When MgZnHgO3 (space group P2/m) is calculated with DFT (LDA) (remark: doubtful: it includes the strain energy of another functional's geometry), the excess enthalpy over a mechanical mixture of R3̄m Zn₂HgO₃ and R3̄m Mg₂HgO₃ is -3.811 meV/atom.

We ran hybrid DFT (HSE06) on Br₂ClI₃Rb₂Zr (space group #8) ([001] axis strained by +3%, remaining dimensions unchanged) and found that its calculated Eg (direct) is 3.031 eV.

When Ca₂Co₄Ge₄LuY (space group #12) is calculated with optB86b-vdW (remark: doubtful: it includes the strain energy of another functional's geometry), the formation energy is -0.50 eV per atom.

When BaRb₂Te₄Th (space group #10) is calculated with r²SCAN+D3(BJ)-ATM+SOC, the formation energy is -1.62 eV per atom.

We ran PET-OMat-S (machine-learned potential) on B₄Ni₅RhSc₂ (space group #65) and found that its bulk modulus is 211 GPa.

When C₂CrNb (space group #123) is calculated with hybrid DFT (HSE06), the calculated VBM–CBM gap is 0.00 eV.

When InSe₂SnZn₃ (space group #166) is calculated with hybrid DFT (HSE06), the DOS within ~0.2 eV of EF is 0.148 states/eV per atom.

When ZrTi2Se6 (space group R-3) (+4.5% biaxial strain in the (0001) plane, other dimensions held) is calculated with HSE06+D3(BJ), the calculated VBM–CBM gap is 0.32 eV.

We ran DFT-PBEsol on Mo₂Ta₅ (space group #166) and found that its elastic modulus C33 is 363.1 GPa, its elastic modulus C44 is 79.77 GPa, its νH is 0.352, its longitudinal sound speed in the polycrystalline material is 4.594 km s⁻¹, its transverse acoustic velocity vT in polycrystalline form is 2.193 km s⁻¹ and its ΘD (elastic) is 286.2 K.

We ran rev-vdW-DF2 on NbMo3 (space group Fm-3m) (remark: without LO-TO splitting) and found that its highest-frequency Γ mode without LO–TO splitting is 244 cm-1.

When InGa3N4 (space group P-43m) (+2% uniaxial strain along [110], other dimensions held) is calculated with DFT (LDA), the calculated VBM–CBM gap is 0.94 eV. Measurements on In0.25Ga0.75N (alloy, wurtzite, P63mc) find a band gap of 2.71 eV (film, spectroscopic ellipsometry).

We ran DFT (r2SCAN) on AgCa₂P₂Pd (space group #187) (cell parameters taken from Ca₂PdCuP₂) and found that its calculated VBM–CBM gap is 0.00 eV.

When CdHg3F8 (space group Pm) is calculated with DFT (r2SCAN), the static relative permittivity is 14.0.

We ran PBEsol+DMFT on 1T-Se₂Ti (space group #164) (+3.6% [112̄0] uniaxial strain) and found that its maximum PM-phase persistent d-shell moment is 0.038 μB, its instantaneous d-shell moment (maximum over sites) is 1.464 μB and its quasiparticle mass enhancement is 1.096.

When AgTa (space group #12) is calculated with DFT-PBEsol, the DOS within ~0.4 eV of EF is 0.889 states/eV per atom and the highest Γ-point phonon frequency of the simulation cell is 184.7 cm-1.

We ran DFT-PBEsol on SrFI (space group P4/nmm) (remark: without LO-TO splitting) and found that its highest-frequency Γ mode without LO–TO splitting is 289 cm-1.

We ran hybrid DFT (HSE06) on AuCuRb₂Se₂ (space group #12) (-1% [001] uniaxial strain) and found that its calculated VBM–CBM gap is 2.30 eV.

We ran hybrid DFT (HSE06) on AlInGa2N3As (space group Cm) (remark: doubtful) and found that its formation energy is -0.35 eV per atom.

We ran DFT-PBEsol on Ni4ZnCuAl2 (space group Cmmm) and found that its bulk modulus is 180 GPa.

When Au₄Ba₂InMgZn₄ (space group #12) is calculated with PET-OMat-S (machine-learned potential), the lowest zone-center optical phonon frequency (negative if imaginary) is 40.49 cm-1.

When LaMgRh₄ (space group #216) is calculated with DFT-PBEsol, the free-carrier plasma energy averaged over all directions is 3.953 eV, the orientation-averaged ρλ product is 12.12 10⁻¹⁶ Ω m², the νH is 0.368, the longitudinal sound speed in the polycrystalline material is 4.873 km s⁻¹, the transverse acoustic velocity vT in polycrystalline form is 2.225 km s⁻¹ and the ΘD (elastic) is 289.3 K.

We ran PET-MAD-S 1.6 (machine-learned potential) on Al₃As₃InN (space group #6) and found that its lowest zone-center optical phonon frequency (negative if imaginary) is 21.83 cm-1.

We ran hybrid DFT (HSE06) on RhPtGe (space group F-43m) and found that its formation energy is -0.66 eV per atom.

When Hf₂N₂TiZr (space group #38) is calculated with DFT-PBEsol, the lowest zone-center optical phonon frequency (negative if imaginary) is 43.32 cm-1, the electron-phonon coupling constant λ is 0.368 and the average distance an electron travels between collisions at room temperature is 5.761 nm.

We ran DFT-PBEsol on Cl₆Na₂Ti (space group #164) and found that its formation energy is -1.68 eV per atom.

We ran DFT (r2SCAN) on GaIrSc₂ (space group #225) and found that its bulk modulus is 129 GPa.

We ran rSCAN on Cl₆KV (space group #148) (cell parameters taken from RbVCl₆) and found that its calculated Eg (direct) is 1.146 eV.

When Ba₅Se₄Te (space group #71) is calculated with DFT-PBEsol, the formation energy is -2.00 eV per atom.

When C₂SiTi (space group #156) is calculated with DFT-PBEsol, the bulk modulus is 180 GPa.

When KNa₂O₄V (space group #121) is calculated with LDA+U, the lowest zone-center optical phonon frequency (negative if imaginary) is 132.0 cm-1, the average high-frequency dielectric constant is 2.961, the polarization-averaged long-wavelength refractive index is 1.721 and the birefringence (ne − no) is 0.009.

When B₂NiY (space group #38) (+0.75% [100] uniaxial strain) is calculated with DFT (LDA), the DOS within ~0.2 eV of EF is 0.647 states/eV per atom and the mean Fermi speed is 2.591 10⁵ m/s.

When AlInY₂ (space group #38) is calculated with MS1, the volume per atom is 26.9 A^3/atom.